First-principles data

formula & space group & method & remark & result & lab value \\
\hline
Nb2RhPt9 & P4/mmm & DFT-r2SCAN & - & zz component of the Nb electric-field-gradient tensor in its principal axis system -0.54 ×10²¹ V/m²; Nb-site field-gradient asymmetry parameter 0.02; absolute value of eQV_zz/h at the niobium nucleus 4.21 MHz; highest zero-field quadrupole resonance frequency of the Nb nuclei 0.702 MHz; zz component of the Rh electric-field-gradient tensor in its principal axis system -1.36 ×10²¹ V/m²; Rh-site field-gradient asymmetry parameter 0.64 & - \\
Ti$_{2}$O(PO$_{4}$)$_{2}$ & C2/m, monoclinic & r²SCAN shifted to the HSE06 gap & - & zero-frequency electronic refractive index 1.97; optical dielectric constant 3.87; refractive index at a wavelength of 589 nm 2.03; birefringence in the long-wavelength limit 0.057; birefringence (λ = 589 nm) 0.070; Abbe number 22 & - \\
potassium sodium chromium bromide K$_{2}$NaCrBr$_{6}$ & P2$_{1}$/c, monoclinic & r²SCAN+U+rVV10 & - & atomic volume 28.9 Å^3/atom & - \\
Fe4CoB2P & I4/mcm & DFT-r2SCAN & - & magnetic moment 1.17 μ_B/atom & Fe4CoB2P (alloy, tetragonal Cr5B3 type, I4/mcm): saturation moment per atom 0.8387 μB (5 K, SQUID magnetometry) \\
Li$_{4}$MgSeO$_{6}$ & C2, monoclinic & DFT-r2SCAN & - & hull distance 0.0 meV atom⁻¹; cohesive energy of the solid 4.24 eV/atom; crystal density 3.65 g/cc & - \\
zirconium iron phosphide Zr$_{2}$Fe$_{12}$P$_{7}$ & P-6, hexagonal & DFT-r2SCAN & - & Zr-4d N(E$_{F}$) per eV per Zr atom 0.19; Fe-3d N(E$_{F}$) per eV per Fe atom 0.37; P-3p N(E$_{F}$) per eV per P atom 0.035 & - \\
millerite (NiS) & R3m & DFT-r2SCAN & - & largest magnetic moment from the spin density integrated over an atomic sphere 0.57 μ_B & NiS (hexagonal, P63/mmc): ordered moment 1.7 μB (for Ni, neutron diffraction) \\
KGeAs & P6$_{3}$mc, hexagonal & r²SCAN+rVV10 & - & 3p orbital population per K atom (occupied states) 6.0; occupied K 3p band center relative to the valence band maximum -15.08 eV; 4s orbital population per Ge atom (occupied states) 1.6; occupied Ge 4s band center relative to the valence band maximum -8.02 eV; 4p orbital population per Ge atom (occupied states) 2.6; occupied Ge 4p band center relative to the valence band maximum -3.12 eV & - \\
Na2PaMoO6 & C2/m & DFT-r2SCAN & - & conduction-band effective mass 2.20 m_e & - \\
manganese chromium silicide Mn$_{2}$CrSi & Fm-3m, cubic & DFT-r2SCAN & elastically unstable & crystal density 5.83 g/cc & - \\
Cs2KRh(CN)6 & P21/c & DFT-r2SCAN & - & second-order elastic constant C$_{44}$ 5.2 GPa; second-order elastic constant C$_{55}$ 3.5 GPa; second-order elastic constant C$_{66}$ 7.5 GPa; second-order elastic constant C$_{15}$ 0.1 GPa; second-order elastic constant C$_{25}$ 0.2 GPa; second-order elastic constant C$_{35}$ 1.3 GPa & - \\
cobalt iron chromium oxide CoFeCrO$_{4}$ & P4$_{1}$22, tetragonal & r²SCAN+U & - & hole effective mass m$_{h}$* in the (001) plane 5.0 m_e; hole effective mass along c 18 m_e & - \\
intermetallic Sc$_{3}$Au$_{4}$Al$_{7}$ & C2/m, monoclinic & DFT-r2SCAN & - & volume-specific absorption cross-section σ$_{abs}$/V of a small sphere in H₂O (400–700 nm) 15 μm²/μm³; volume-specific absorption cross-section σ$_{abs}$/V of a small sphere in H₂O (700–1350 nm) 4.7 μm²/μm³ & - \\
CrSi2-type VGe$_{2}$ & - & DFT-r2SCAN & - & 3d orbital population per V atom (occupied states) 4.1; barycentre of the filled part of the V 3d band referenced to the Fermi energy -1.79 eV; 4s orbital population per Ge atom (occupied states) 1.4; barycentre of the filled part of the Ge 4s band referenced to the Fermi energy -8.85 eV; 4p orbital population per Ge atom (occupied states) 2.7; barycentre of the filled part of the Ge 4p band referenced to the Fermi energy -4.42 eV & - \\
LuCoC2 & Amm2 & DFT-r2SCAN & metallic, and in good metals electrons carry most of the heat & electron thermal conductivity k$_{e}$ at 300 K (WF law) 17 W/m-K; bulk-to-shear modulus ratio 1.75; longitudinal speed of sound 5.92 km s⁻¹; transverse speed of sound 3.37 km s⁻¹; average speed of sound 3.75 km s⁻¹; Θ$_{D}$ 498 K; κ$_{L}$,min 1.4 W/m-K & Debye temperature 444 K (orthorhombic CeNiC2-type, calorimetric, low temperature specific heat) \\
lanthanum nickel silicide La$_{2}$Ni$_{3}$Si & Fmmm, orthorhombic & DFT-r2SCAN & - & Ni–Si nearest-neighbor distance 2.30 angstrom; La–Ni nearest-neighbor distance 3.11 angstrom & - \\